Compound & Space group & System & measured & Method & Remark & Result \\
\hline
rhombohedral BiSb$_3$SeTe$_5$ & R3m & - & - & MACE-MPA-0+D3(BJ) (machine-learned potential) & - & c$_{44}$ 25.03 GPa \\
tetragonal LaNbC$_2$ & P4/mmm & - & - & MACE-MPA-0 (machine-learned potential) & - & c$_{44}$ 96.18 GPa; VRH Poisson's ratio 0.278; v$_L$ (polycrystal) 6.434 km/s; transverse elastic wave velocity in the polycrystal 3.570 km/s; Debye temperature Θ$_D$ from the average sound velocity 481.1 K \\
Cs & Fm-3m & - & - & PBE+D3(BJ) & - & c$_{44}$ 1.58 GPa \\
fcc Pt & - & - & C44 = 76.5 GPa (fcc) & PBE & - & c$_{44}$ 66.54 GPa \\
w-BN & - & - & Knoop hardness = 3400 kgf/mm² (wurtzite), longitudinal speed of sound = 16000 m/s (wurtzite, orientational average, inelastic X-ray scattering), transverse speed of sound = 11450 m/s (wurtzite, orientational average, inelastic X-ray scattering), Debye temperature = 1460 K (w-BN (wurtzite)); BN (cubic, F-43m): Poisson's ratio = 0.12 & PET-MAD-S 1.6 (machine-learned potential) & - & c$_{44}$ 316.3 GPa; VRH Poisson's ratio 0.116; hardness (Vickers, empirical estimate) 56.77 GPa; v$_L$ (polycrystal) 15.73 km/s; transverse elastic wave velocity in the polycrystal 10.37 km/s; Debye temperature Θ$_D$ from the average sound velocity 1871 K \\
trigonal ordered Hg$_{0.5}$Zn$_{0.5}$S & P3m1 & - & - & Stillinger-Weber (force field) & - & c$_{44}$ 23.02 GPa; VRH Poisson's ratio 0.353; v$_L$ (polycrystal) 4.485 km/s; transverse elastic wave velocity in the polycrystal 2.139 km/s; Debye temperature Θ$_D$ from the average sound velocity 254.5 K \\
cubic Pd & Fm$\bar{3}$m & - & C44 = 71.37 GPa (single crystal, 293 K, ultrasonic) & PBE & - & c$_{44}$ 65.21 GPa \\
GaAlAsSb & P3m1 & on the lattice of GaAlPSb & - & PET-OMat-S (machine-learned potential) & - & c$_{44}$ 24.57 GPa; VRH Poisson's ratio 0.303; v$_L$ (polycrystal) 4.809 km/s; transverse elastic wave velocity in the polycrystal 2.556 km/s; Debye temperature Θ$_D$ from the average sound velocity 290.3 K \\
hexagonal ordered In$_{0.5}$Ga$_{0.5}$Te & P$\bar{6}$m2 & - & - & SevenNet-l3i5+D3(BJ) (machine-learned potential) & - & c$_{44}$ 6.86 GPa; VRH Poisson's ratio 0.325 \\
3C-Ag & - & - & C44 = 46 GPa (single crystal, 300 K), Poisson's ratio = 0.367 (isotropic), longitudinal speed of sound = 3.6 km/s (isotropic), transverse speed of sound = 1.66 km/s (polycrystal), Debye temperature = 215 K (fcc, 298 K) & LDA & - & c$_{44}$ 59.01 GPa; VRH Poisson's ratio 0.373; v$_L$ (polycrystal) 4.138 km/s; transverse elastic wave velocity in the polycrystal 1.862 km/s; Debye temperature Θ$_D$ from the average sound velocity 248.0 K \\
CdZnSe2 & R3m & - & - & Stillinger-Weber (force field) & - & c$_{44}$ 24.53 GPa; VRH Poisson's ratio 0.286; v$_L$ (polycrystal) 4.248 km/s; transverse elastic wave velocity in the polycrystal 2.325 km/s; Debye temperature Θ$_D$ from the average sound velocity 263.7 K \\
GeSi6C7 & I-4m2 & - & - & PET-OMat-S (machine-learned potential) & - & c$_{44}$ 220.7 GPa; VRH Poisson's ratio 0.162; hardness (Vickers, empirical estimate) 26.55 GPa; v$_L$ (polycrystal) 11.00 km/s; transverse elastic wave velocity in the polycrystal 6.986 km/s; Debye temperature Θ$_D$ from the average sound velocity 1038 K \\
trigonal Ga$_3$As$_2$Sb & P3m1 & - & - & PET-OMat-S (machine-learned potential) & - & c$_{44}$ 29.98 GPa \\
CsCl-type RuAl & - & - & Poisson's ratio = 0.28 (polycrystal, experimental column of Table 8) & r2SCAN+rVV10 & - & c$_{44}$ 140.8 GPa; VRH Poisson's ratio 0.275; v$_L$ (polycrystal) 6.963 km/s; transverse elastic wave velocity in the polycrystal 3.877 km/s; Debye temperature Θ$_D$ from the average sound velocity 543.6 K \\
L12 NbRu3 & Pm-3m & at 7.5 GPa & - & r²SCAN & - & c$_{44}$ 194.0 GPa; VRH Poisson's ratio 0.305; v$_L$ (polycrystal) 6.696 km/s; transverse elastic wave velocity in the polycrystal 3.547 km/s; Debye temperature Θ$_D$ from the average sound velocity 486.6 K \\
rhombohedral ordered CdSe$_{0.2}$Te$_{0.8}$ & R3m & - & - & Stillinger-Weber (force field) & - & c$_{44}$ 19.69 GPa \\
trigonal InBNP & P3m1 & P = 5 GPa & - & PBE & - & c$_{44}$ 45.57 GPa \\
fcc Ir & - & - & C44 = 262 GPa (fcc), Poisson's ratio = 0.26, longitudinal speed of sound = 5380 m/s (fcc, 293 K), transverse speed of sound = 3.29 km/s (polycrystal), Debye temperature = 420 K (low-temperature value) & r²SCAN & - & c$_{44}$ 276.9 GPa; VRH Poisson's ratio 0.239; v$_L$ (polycrystal) 5.592 km/s; transverse elastic wave velocity in the polycrystal 3.276 km/s; Debye temperature Θ$_D$ from the average sound velocity 445.5 K \\
HgMgS2 & P63mc & - & - & PET-OMAD-S (machine-learned potential) & - & c$_{44}$ 12.84 GPa; VRH Poisson's ratio 0.378; v$_L$ (polycrystal) 3.926 km/s; transverse elastic wave velocity in the polycrystal 1.741 km/s; Debye temperature Θ$_D$ from the average sound velocity 203.1 K \\
In3As2Sb & I-4m2 & - & - & PBEsol & doubtful & c$_{44}$ 30.37 GPa; VRH Poisson's ratio 0.306; hardness (Vickers, empirical estimate) 3.403 GPa; v$_L$ (polycrystal) 3.787 km/s; transverse elastic wave velocity in the polycrystal 2.002 km/s; Debye temperature Θ$_D$ from the average sound velocity 213.7 K \\
rhombohedral YSc$_3$InN$_5$ & R3m & - & - & PET-OMat-S (machine-learned potential) & - & c$_{44}$ 99.55 GPa; VRH Poisson's ratio 0.237; v$_L$ (polycrystal) 7.773 km/s; transverse elastic wave velocity in the polycrystal 4.561 km/s; Debye temperature Θ$_D$ from the average sound velocity 649.4 K \\
chalcopyrite LiGaTe$_2$ & I$\bar{4}$2d & - & - & PET-OMat-S (machine-learned potential) & - & c$_{44}$ 19.69 GPa; VRH Poisson's ratio 0.273; v$_L$ (polycrystal) 3.202 km/s; transverse elastic wave velocity in the polycrystal 1.790 km/s; Debye temperature Θ$_D$ from the average sound velocity 189.3 K \\
Mg2SnSiO6 & R3 & - & - & SevenNet-0 (machine-learned potential) & - & c$_{44}$ 62.40 GPa; VRH Poisson's ratio 0.286; v$_L$ (polycrystal) 7.509 km/s; transverse elastic wave velocity in the polycrystal 4.111 km/s; Debye temperature Θ$_D$ from the average sound velocity 625.9 K \\
tetragonal In$_4$PAsSb$_2$ & I$\bar{4}$ & - & - & LDA & - & c$_{44}$ 33.94 GPa; VRH Poisson's ratio 0.298; hardness (Vickers, empirical estimate) 3.848 GPa; v$_L$ (polycrystal) 3.958 km/s; transverse elastic wave velocity in the polycrystal 2.122 km/s; Debye temperature Θ$_D$ from the average sound velocity 227.9 K \\